First-principles data

BiBr3, sheet / LAK / ionization potential: 7.53 eV
AgCuI2 (P3m1), (11-20) surface, 10.8 Å film / DFT-r2SCAN / ionization potential: 5.23 eV
rubidium fluoride, (001) thin film, t ≈ 11 Å, outermost Rb atoms replaced with K / PBEsol+D3(BJ) / ionization potential: 5.85 eV
Be₃ZnSTeSe₂(010) slab (Cm), 3.8 Å slab / DFT (LDA) / ionization potential: 5.49 eV
rutile tin(IV) oxide(100) slab (P4₂/mnm), 14.5 Å slab / DFT-PBEsol / ionization potential: 7.97 eV; vs lab value: SnO2 (P42/mnm): ionisation energy = 8.6 eV
zirconium titanate(100) slab (Pmn2₁), 3.9 Å slab / DFT-PBEsol / ionization potential: 7.61 eV
SnGe3Te4 (Cm), (010) surface, 4.2 Å film / MS2 / ionization potential: 4.41 eV
coloradoite (mercury(II) telluride), (110) slab, 6.9 Å slab / DFT-PBE / ionization potential: 4.84 eV; vs lab value: HgTe (F-43m): ionisation energy = 5.5 eV (photoelectric threshold)
SnSb₂Te₄ (R3̄m), 2D sheet, 1L / rev-vdW-DF2 / ionization potential: 5.11 eV
anatase HfO2 (I41/amd), (110) surface, 5.6 Å film / BLYP / ionization potential: 6.36 eV
molybdenum(IV) selenide, 2D sheet / optB88-vdW / ionization potential: 5.57 eV
cubic sodium tetrathiophosphate(001) slab, 17.3 Å slab / DFT-PBEsol / ionization potential: 5.71 eV
Ga₅PAs₄(112̄0) slab (R3m), 7.9 Å slab / DFT (LDA) / ionization potential: 5.08 eV
caesium lead bromide(100) slab (I4/mcm), 4.1 Å slab / DFT-PBEsol / ionization potential: 5.83 eV; vs lab value: CsPbBr3 (perovskite, Pnma): ionisation energy = 5.5 eV (film, ultraviolet photoelectron spectroscopy)
Sc₃AlN₄ (scandium aluminum nitride) (R3̄m), (112̄0) slab, 7.7 Å slab / DFT-HSE06 / ionization potential: 3.86 eV
hexagonal zinc telluride(101̄0) slab (P6₃mc), 11.1 Å slab / DFT-PBE / ionization potential: 4.89 eV; vs lab value: ZnTe (F-43m): ionisation energy = 5.79 eV
boron nitride, 2D sheet / PBE+D3 / ionization potential: 5.91 eV
Ga₂AlP₃ (gallium aluminum phosphide) (P3m1), (112̄0) slab, 3.9 Å slab / HSE06@PBE / ionization potential: 6.19 eV
InGaS₂ (indium gallium sulfide) (P6₃mc), 2D sheet, 3L / r²SCAN+D3(BJ) (remark: doubtful) / ionization potential: 6.63 eV
1T-hafnium(IV) sulfide (P3̄m1), 2D sheet, 4L / DFT-PBE / ionization potential: 6.49 eV
Sb2Te3 (R-3m), sheet, 3 layers / DFT-HSE06 / ionization potential: 4.70 eV
germanium monophosphide, 2D sheet / DFT-HSE06 / ionization potential: 6.06 eV
ScBSe3 (I-4m2), (100) surface, 7.2 Å film / DFT-r2SCAN / ionization potential: 5.82 eV
cubic cadmium monosulfide(110) slab (F4̄3m), 4.2 Å slab / HSE06@PBE / ionization potential: 6.67 eV; vs lab value: CdS (phase not stated): ionisation energy = 6.7 eV (single crystal, (110) face, 1x1 surface)